Computed values

At the HSE06 level, Cl2NbSe2 (P-1) shows a computed minimum vertical gap between the valence and conduction bands of 1.92 eV.
According to HSE06, roquesite (CuInS2) has a computed minimum vertical gap between the valence and conduction bands of 1.20 eV. Experiment gives it a band gap of 1.53 eV (chalcopyrite, single crystal, 300 K, spectroscopic ellipsometry).
At the HSE06 level, GeHfS3 (Pnma) shows a computed minimum vertical gap between the valence and conduction bands of 1.71 eV.
At the HSE06 level, ClNSi (Pca2_1) shows a computed minimum vertical gap between the valence and conduction bands of 7.00 eV.
At the HSE06 level, K2Zn3S4 (Ibam) shows a computed minimum vertical gap between the valence and conduction bands of 3.81 eV. As measured, K2Zn3S4 (P2/c) has a band gap of 3.7 eV (powder, diffuse reflectance).
According to HSE06, α-AlH4Li (P2_1/c) has a computed minimum vertical gap between the valence and conduction bands of 6.05 eV.
According to HSE06, AsCa (P-62m) has a computed minimum vertical gap between the valence and conduction bands of 1.60 eV and a computed E_g^SOC of 0.28 eV.
At the HSE06 level, GaO3Sc (P6_3cm) shows a computed minimum vertical gap between the valence and conduction bands of 5.07 eV, a computed E_g^SOC of 4.98 eV, a crystal density of 4.98 g/cm^3 and an energy relative to competing phases of 3 meV/atom.
According to HSE06, CeHf3O8 (P-1) has a computed minimum vertical gap between the valence and conduction bands of 3.98 eV and a computed E_g^SOC of 3.85 eV.
According to HSE06, Rb2BaO2 (P-3m1) has a computed minimum vertical gap between the valence and conduction bands of 2.83 eV.
At the HSE06 level, CdZn3Se4 (P-43m) shows a computed minimum vertical gap between the valence and conduction bands of 2.04 eV, a computed E_g^SOC of 1.90 eV, a crystal density of 5.28 g/cm^3 and an energy relative to competing phases of 13 meV/atom. In the lab, CdZn3Se4 (alloy, F-43m) shows a band gap of 2.46 eV (film, 15 K, photoluminescence).
At the HSE06 level, N8Si5Sr2 (Pmn2_1) shows a computed minimum vertical gap between the valence and conduction bands of 4.50 eV and a computed E_g^SOC of 4.46 eV. Measurements on N8Si5Sr2 (Pmn21) find an optical gap of 4.4 eV (approximate, reflection spectrum).
At the HSE06 level, Te3ThTl2 (C2/m) shows a computed minimum vertical gap between the valence and conduction bands of 2.18 eV.
At the HSE06 level, 2H-AlAuO2 shows a computed minimum vertical gap between the valence and conduction bands of 2.64 eV.
According to HSE06, Mn3In2Cl8 (C2/m) has a computed minimum vertical gap between the valence and conduction bands of 4.29 eV.
According to r²SCANh, ZnWN2 (P63mc) has a computed minimum vertical gap between the valence and conduction bands of 1.95 eV, a computed E_g^SOC of 0.40 eV, a crystal density of 10.99 g/cm^3 and an energy relative to competing phases of 4 meV/atom.